Computed values

Task: estimate the DFT (PBEsol) result for ScAlO3 in Pm-3m.
Answer: orientationally averaged electronic relative permittivity εr,∞ 6.565, directionally averaged long-wavelength refractive index 2.562 and optical birefringence (extraordinary minus ordinary) 0.000

Q: What does SevenNet-l3i5 (machine-learned potential) give for LaYAl₂O₆ in P4/mmm (superlattice period 1 + 1)?
A: The ΔEf is -3.25 eV per atom.

Q: What does TASK give for MnCdSe₂ in P3̄m1 (superlattice period 3 + 3) (remark: not the ground state)?
A: The magnetic moment per atom is 1.25 μ_B/atom.

Task: estimate the PBEsol+DMFT result for Cu3Ni3Li2 in R-3m (2 + 2 superlattice).
Answer: largest screened d-shell local moment in the paramagnetic phase 0.270 Bohr magnetons, maximum instantaneous local moment of a d shell 0.990 Bohr magnetons and ratio of the quasiparticle effective mass to the band mass 2.009

Task: estimate the hybrid DFT (HSE06) result for TiMoCu in P4/nmm.
Answer: calculated VBM–CBM gap 0.00 eV

Task: estimate the DFT (PBEsol) result for Zn₂InGaP₂O₂ in Pm (superlattice period 1 + 1).
Answer: ΔEf -0.74 eV per atom

Q: What does hybrid DFT (HSE06) give for Ba₂MgCu₃Sb₂P₂ in Pmm2 (superlattice period 1 + 1)?
A: The mean density of states in a window of roughly ±0.4 eV centred on EF is 0.113 states/eV per atom.

Task: estimate the DFT (PBEsol) result for CoNiPt₂ in Pmmm (superlattice period 2 + 2).
Answer: mean density of states in a window of roughly ±0.4 eV centred on EF 1.299 states/eV per atom, electron spin polarization in an energy window around EF -41.31 % and highest spin magnetic moment among all atomic sites 1.859 Bohr magnetons

Task: estimate the DFT (r2SCAN) result for CaAu₂Sn₂ in C2/m.
Answer: atomic volume 24.4 Å³/atom

Task: estimate the LAK result for Nb₄FeCu in P4/nbm (superlattice period 1 + 1).
Answer: mean density of states in a window of roughly ±0.4 eV centred on EF 0.950 states/eV per atom

Task: estimate the hybrid DFT (HSE06) result for NbWFe₂Co₈ in P4̄m2 (superlattice period 1 + 1).
Answer: magnetic moment per atom 1.60 μ_B/atom

Task: estimate the DD-RSH-CAM result for Zn₄S₂SeTe in P4̄m2.
Answer: calculated VBM–CBM gap 2.22 eV

Task: estimate the DFT (PBEsol) result for OsRuAl₄ in Pmc2₁ (superlattice period 1 + 1).
Answer: ΔEf -0.51 eV per atom

Q: What does SOGGA give for V₂B₃ in Cmcm?
A: The calculated VBM–CBM gap is 0.00 eV.

Task: estimate the DFT (r2SCAN) result for Mg2C3 in C2/m.
Answer: optical transition energy (median) 4.572 eV

Task: estimate the MACE-MPA-0 (machine-learned potential) result for rock-salt indium(III) arsenide.
Answer: VRH shear modulus G 26.87 GPa, Hill Young's modulus EH 70.62 GPa, elastic tensor component C11 123.1 GPa, elastic tensor component C12 33.34 GPa, elastic tensor component C44 18.81 GPa and isotropic Poisson ratio (VRH) 0.314
As measured, InAs (F-43m) has a Young's modulus of 76 GPa (polycrystal) and a Poisson's ratio of 0.3. As measured, InAs (zincblende, F-43m) has a shear modulus of 31.4 GPa (isotropic polycrystal average).

Q: What does hybrid DFT (HSE06) give for K₂Au₄AsP in I4̄ (superlattice period 1 + 1) (remark: doubtful)?
A: The atomic volume is 32.6 Å³/atom.

Q: What does PET-OMat-S (machine-learned potential) give for Cs₂MoI₆ in P3̄m1?
A: The elastic tensor component C44 is 1.11 GPa, the max. Γ phonon freq. (computed cell) is 174.9 1/cm and the isotropic Poisson ratio (VRH) is 0.311.

Q: What does DFT (PBEsol) give for CoPt₂NiAl₄ in Pmmm?
A: The magnetic moment per atom is 0.09 μ_B/atom.

Q: What does AM05 give for TaMoVCrC₂ in Pm (superlattice period 1 + 1)?
A: The mean density of states in a window of roughly ±0.4 eV centred on EF is 0.669 states/eV per atom.

Task: estimate the BLYP result for FeCoRuGe in P3m1 (superlattice period 3 + 3).
Answer: magnetic moment per atom 1.18 μ_B/atom
Measurements on FeCoRuGe (F-43m) find a saturation moment per atom of 1.25 μB (5 K, isothermal magnetisation).

Task: estimate the LDA+U result for chalcopyrite copper indium diselenide (remark: doubtful: the gap is so narrow that the bands may be crossed or inverted).
Answer: calculated VBM–CBM gap 0.14 eV
In the lab, CuInSe2 (I-42d) shows a band gap of 1.0 eV (chalcopyrite, 298 K).

Task: estimate the hybrid DFT (HSE06) result for AlGaN₂ in P3m1 (superlattice period 2 + 2).
Answer: density 4.762 g/cm³, mean nearest-neighbor separation 1.907 angstrom, cell length a 3.144 angstrom, unit cell dimension c 10.16 angstrom, mean nearest-neighbour (NN) distance of gallium for a coordination number of 4 1.936 angstrom and mean nearest-neighbour (NN) distance of aluminum for a coordination number of 4 1.902 angstrom

Task: estimate the DFT (r2SCAN) result for TaNbV₂Cr₂ in P4̄m2 (superlattice period 2 + 2).
Answer: mean density of states in a window of roughly ±0.4 eV centred on EF 0.556 states/eV per atom